DFT-r2SCAN predicts that NiCO3 (space group R-3c) (-1% uniaxial strain along [11-20]) has a lattice constant a of 4.595 Å, a lattice constant c of 14.67 Å, a density of 4.437 g/cm³, a mean distance to the nearest neighbour of 1.442 Å, a shortest distance from O to its first shell of neighbours of 1.289 Å and a longest distance from O to its first shell of neighbours of 1.289 Å. As measured, unstrained NiCO3 (R-3c) has a density of 4.3886 g/cm³ (X-ray density). As measured, unstrained NiCO3 (calcite structure, R-3c) has a = 4.602, c = 14.729 Å (powder, 300 K, energy-dispersive XRD). DFT-PBEsol gives ordered TiSi0.625Ge0.375 (space group P2/m) (+3% uniaxial strain along [001]) a lattice constant a of 4.285 Å, a lattice constant b of 3.573 Å, a lattice constant c of 15.55 Å, a density of 5.186 g/cm³, a mean distance to the nearest neighbour of 2.629 Å and a shortest distance from Si to its first shell of neighbours of 2.597 Å. DFT-PBEsol predicts that β-sodium disulfide (+3% biaxial strain in the (11-20) plane) (remark: doubtful) has a mean electronic relative permittivity of 4.207 and a long-wavelength refractive index (mean over directions) of 2.051. r2SCAN+rVV10 predicts that MnFePd3Ni3 (space group P4mm) (remark: doubtful: it includes the strain energy of another functional's geometry) has a formation energy of -0.2 eV per atom. DFT-PBE predicts that Ba2OI2 (space group Cmmm) (+2% uniaxial strain along [010]) has a lattice constant a of 6.128 Å, a lattice constant b of 15.30 Å, a lattice constant c of 3.887 Å, a density of 4.963 g/cm³, a mean distance to the nearest neighbour of 3.060 Å and a shortest distance from Ba to its first shell of neighbours of 2.629 Å. AM05 gives ordered MnSe0.5Te0.5 (space group P-6m2) (-2.4% uniaxial strain along [0001]) a magnetic moment of 0.0 μB per atom. DFT-PBE predicts that YCrFe11 (space group Imm2) has a volume of 13 Å³ per atom. DFT-PBE gives rock-salt ScN (space group Fm-3m) (-1% biaxial strain in the (001) plane) (remark: without LO-TO splitting) a highest zone-center phonon of 314 cm⁻¹. Measurements on ScN (Fm-3m) find a highest zone-centre phonon of 340.7 cm⁻¹ (film, spectroscopic ellipsometry).